Simulation summary

formula & space group & system & method & remark & result & measured \\
\hline
CuAl & Pm-3m & +0.8% biaxial strain in the (001) plane & r2SCAN & doubtful: the k-mesh, or the interpolation on it, may be too coarse & volumetric mass density 5.875 g/cm^3; average nearest-neighbor distance ⟨d_NN⟩ 2.553 Å; minimum first-shell coordination distance d_min of Cu 2.553 Å; distance from Cu to its farthest first-shell neighbor 2.553 Å; (001) out-of-plane strain -2.579 % & unstrained CuAl (body-centered orthorhombic): density 5.13 g/cm³ \\
Au3Cu5 & No. 65 & at 9 GPa & r²SCAN+SOC & - & volume per atom 13.1 Å3/atom & - \\
Cs2F5Mo & No. 123 & -1.5% biaxial strain in the (001) plane & r²SCANh & not the ground state & highest spin moment of any atom 2.573 μ_B & - \\
AlKO2 & No. 164 & - & PBEsol & - & calculated minimum direct band gap 4.662 eV & - \\
Cs2SnCl3Br & I4mm & - & r2SCAN & - & calculated E_gap 1.75 eV & - \\
GeS4Si & No. 82 & - & LDA & without LO-TO splitting & ω_max(Γ) 529 cm-1 & - \\
GaPPd2Sr & No. 107 & - & PET-OMAD-S (machine-learned potential) & - & volume per atom 18.4 Å3/atom & - \\
Al2GaIn2N5 & No. 119 & - & PET-OMAD-S (machine-learned potential) & without LO-TO splitting & ω_max(Γ) 712 cm-1 & - \\
SScTe3Tl2Y & No. 6 & - & PBEsol & - & B_0 36 GPa & - \\
Cu2Ga2STe3 & No. 5 & - & r2SCAN & - & formation energy per atom -0.41 eV atom⁻¹ & - \\
Co2IrNiZr2 & No. 12 & - & LDA & doubtful: it includes the strain energy of another functional's geometry & formation energy per atom -0.54 eV atom⁻¹ & - \\
Au2Ge2ScY & No. 156 & +1.6% biaxial strain in the (0001) plane, other dimensions held & PBEsol & - & total energy per atom referenced to zero strain 8.936 meV/atom; direction-averaged in-plane stress σ_ip (positive for tension) 4.462 GPa & - \\
InHfSb & P4/nmm & - & PET-OMat-S (machine-learned potential) & - & B_0 78 GPa & - \\
K2CuIrH6 & P-3m1 & - & PBEsol0+SOC & without LO-TO splitting & ω_max(Γ) 2014 cm-1 & - \\
HfO7Si2V & No. 5 & at 3 GPa & HSE06 & - & calculated E_gap 3.32 eV & - \\
CoNbO3 & No. 148 & - & PBEsol & not the ground state & calculated E_gap 0.00 eV & - \\
InNbO4 & No. 13 & - & r2SCAN & - & formation energy per atom -2.51 eV atom⁻¹ & - \\
BaO4 & No. 10 & on the lattice of CaO4 & r²SCAN+D3(BJ) & - & lowest optical phonon frequency at Γ (imaginary shown as negative) -187.3 cm-1 & - \\
Br2Cl4InTl & No. 1 & - & vdW-DF-cx & - & maximum zone-centre phonon frequency ω_max of the modelled cell 250.9 cm-1; TlCl2Br–InCl2Br mixing energy (Cm endmembers as reference) 0.069 meV/atom & - \\
Ti3Ru2Cu & P4/mmm & - & PBEsol & - & B_0 196 GPa & - \\
Ti6Al2O & P-3m1 & - & PBEsol & - & formation energy per atom -0.90 eV atom⁻¹ & - \\
CdMgO3Zn & No. 164 & -2% uniaxial strain along [0001] & PBEsol & doubtful & mean clamped-ion dielectric constant 5.043; long-wavelength refractive index n_∞ averaged over polarisation directions 2.245 & - \\
AlIn4N4Sb & No. 160 & - & r2SCAN & - & formation energy per atom -0.23 eV atom⁻¹ & - \\
CGe2Sn3 & No. 119 & +2% uniaxial strain along [001] & HSE06 & - & lowest optical phonon frequency at Γ (imaginary shown as negative) 53.15 cm-1 & - \\
CdCuMgSe4Zn & No. 82 & at 6 GPa & GAM & - & volume per atom 23.8 Å3/atom & - \\
Al3Ga4NSb6 & No. 160 & - & optB88-vdW & - & electronic density of states near the Fermi level (within about 0.4 eV) 0.093 states/eV per atom & - \\
C3Hf2Mo2N & No. 47 & - & PET-OMAD-S (machine-learned potential) & - & formation energy per atom -0.64 eV atom⁻¹ & - \\
F6NiTa & No. 225 & - & PBEsol+SOC & - & electronic density of states near the Fermi level (within about 0.2 eV) 1.251 states/eV per atom; highest spin moment of any atom 1.170 μ_B; largest absolute orbital contribution to an atom's magnetic moment 0.108 μ_B & - \\
InLaO3 & No. 194 & -1.2% biaxial strain in the (0001) plane & PET-OMat-S (machine-learned potential) & - & total energy per atom referenced to zero strain 2.517 meV/atom; direction-averaged in-plane stress σ_ip (positive for tension) -2.162 GPa & - \\
VS2 & P63mc & - & r²SCAN+rVV10 & - & electronic density of states near the Fermi level (within about 0.2 eV) 0.360 states/eV per atom; spin polarization P close to the Fermi level 68.82 %; highest spin moment of any atom 1.046 μ_B & - \\
O8PVY2 & No. 119 & - & WC & - & calculated E_gap 2.95 eV & - \\
beta-NOTa & - & - & HSE06 & - & calculated minimum direct band gap 3.312 eV & smallest direct gap 2.67 eV (powder, optical) \\